Computed values

Formula, Space group, System, Method, Remark, Result, measured
Nb4Zn3Al6Si3, Pmm2, "+2% biaxial strain in the (010) plane, other dimensions held", MACE-MPA-0 (machine-learned potential), -, E(ε) − E(0) 11.80 meV atom⁻¹; mean in-plane normal stress in the tension-positive convention 5.914 GPa, -
tetragonal W5Co2MnNi2, P4/mmm, -, MACE-MPA-0 (machine-learned potential), -, formation enthalpy 0.2 eV atom⁻¹, -
zinc-blende GaSb, -, -, revTPSS, -, computed Eg^dir 0.212 eV, band gap = 0.67 eV (298 K)
monoclinic Cs2Ge2Cl3Br3, Cm, at 1 GPa, r2SCAN+D3(BJ), -, hole effective mass (harmonic mean over directions) 0.060 m₀, -
tetragonal Ni2FeMo, P4/mmm, -, PET-OMat-S (machine-learned potential), -, volume per atom 12 A^3/atom, -
HfTa2O6, P-3m1, on the lattice of HfZr2O6, optB86b-vdW, -, "near-Fermi-level density of states (DOS, window half-width ≈ 0.2 eV) 0.473 states/eV per atom", -
4H-SiC, P63mc, -2.4% biaxial strain in the (0001) plane, GW (G0W0@PBE), -, computed Eg^dir 4.189 eV, "unstrained SiC (cubic, F-43m): smallest direct gap = 6.0 eV (300 K)"
rhombohedral LaLuO3, R-3c, -, DFT-PBEsol, -, electron effective mass m* 0.60 m₀, -
trigonal ordered Hg0.5Zn0.5S, P3m1, -, PET-OMat-S (machine-learned potential), -, isotropic shear modulus μ (Hill approximation) 23.48 GPa; aggregate Young's modulus Y (VRH) 62.04 GPa; elastic modulus C11 84.34 GPa; elastic modulus C12 42.34 GPa; elastic modulus C13 39.31 GPa; elastic modulus C33 112.9 GPa, -
rhombohedral Sc3InAlN5, R3m, "+2% uniaxial strain along [1-100], other dimensions held", PET-OMat-S (machine-learned potential), -, E(ε) − E(0) 5.054 meV atom⁻¹; σ_uniaxial (tensile > 0) 7.073 GPa, -
tetragonal Ni6SbSe2, I4mm, on the lattice of Ni6SbTe2, DFT-PBEsol, -, average nearest-neighbor distance ⟨dNN⟩ 2.441 Å; average Se-site bond length (first coordination sphere) 2.477 Å, -
fcc Ag, -, -, PET-OMAD-S (machine-learned potential), -, volume per atom 17 A^3/atom, "volume = 17.05 Å³/atom (293 K, diffraction)"
PtPdF8, C2, -, DFT-PBE, doubtful, εs 7, -
monoclinic Ti2GaSeS2, C2, -, DFT-PBEsol, -, crystal density 5.255 g/cm³; average nearest-neighbor distance ⟨dNN⟩ 2.473 Å; cell parameter a 7.491 Å; unit-cell edge length b 5.928 Å; c 4.650 Å; conventional unit-cell parameter β 109.2 degrees, -
LaAu2Si2, I4/mmm, on the lattice of LaCu2Si2, DFT-PBE, -, "near-Fermi-level density of states (DOS, window half-width ≈ 0.2 eV) 0.252 states/eV per atom", -
tetragonal RuNiAl2, P4/mmm, "-1.5% uniaxial strain along [100], other dimensions held", DFT-PBEsol, -, average nearest-neighbor distance ⟨dNN⟩ 2.520 Å; shortest Ni nearest-neighbour distance 2.517 Å; maximum first-shell Ni–neighbour separation r_max 2.971 Å, -
Zr2VN3, Immm, -, SevenNet-l3i5 (machine-learned potential), -, formation enthalpy -1.4 eV atom⁻¹, -
fluorite CdF2, Fm-3m, -, DFT-PBE, -, formation enthalpy -2.2 eV atom⁻¹, "formation enthalpy = -700.4 kJ/mol (C1 (fluorite), 298.15 K)"
tetragonal Pb2MoWO8, I-4, "-3% uniaxial strain along [110], other dimensions held", PET-OMat-S (machine-learned potential), -, E(ε) − E(0) 5.746 meV atom⁻¹; σ_uniaxial (tensile > 0) -4.130 GPa, -
monoclinic ordered Sn0.25Si0.75O2, C2, -, SevenNet-0 (machine-learned potential), -, volume per atom 17 A^3/atom, -
GeSn5, P3m1, -, DFT (LDA), doubtful: it includes the strain energy of another functional's geometry, formation enthalpy 0.0 eV atom⁻¹, -
monoclinic ordered CdS0.5Se0.5, Cm, -, DFT (LDA), -, electron effective mass m* 0.08 m₀, -
tetragonal ZnCuO2, P4mm, -, rev-vdW-DF2, doubtful, "near-Fermi-level density of states (DOS, window half-width ≈ 0.4 eV) 0.301 states/eV per atom", -
trigonal Ga5AlAs5Sb, P3m1, -, DFT-PBEsol, -, formation enthalpy -0.3 eV atom⁻¹, -